* zinc tungsten oxide (P2/c), -1% biaxial strain in the (010) plane: DFT-HSE06 volume 11 Å³ per atom [observed: unstrained ZnWO4 (P2/c): volume 11.03 Å³/atom (diffraction)]
* FeCoPd4Ni5 (Cm): DFT-r2SCAN volume 12 Å³ per atom
* MnP-type nickel monogermanide: DFT-r2SCAN volume 13 Å³ per atom [observed: volume 13.40 Å³/atom (diffraction)]
* AuPbBi (P3m1), +2% biaxial strain in the (0001) plane: DFT-PBEsol volume 29 Å³ per atom
* Y3RhZn2 (P4/mmm): MACE-MPA-0 (machine-learned potential) volume 22 Å³ per atom
* Pb2AlTaO6 (Fm-3m): DFT-PBEsol volume 12 Å³ per atom
* TaRh5 (Cmmm), -0.5% biaxial strain in the (010) plane: PET-OMat-S (machine-learned potential) volume 15 Å³ per atom
* Sc2IrCo (I41/amd): DFT-PBEsol volume 15 Å³ per atom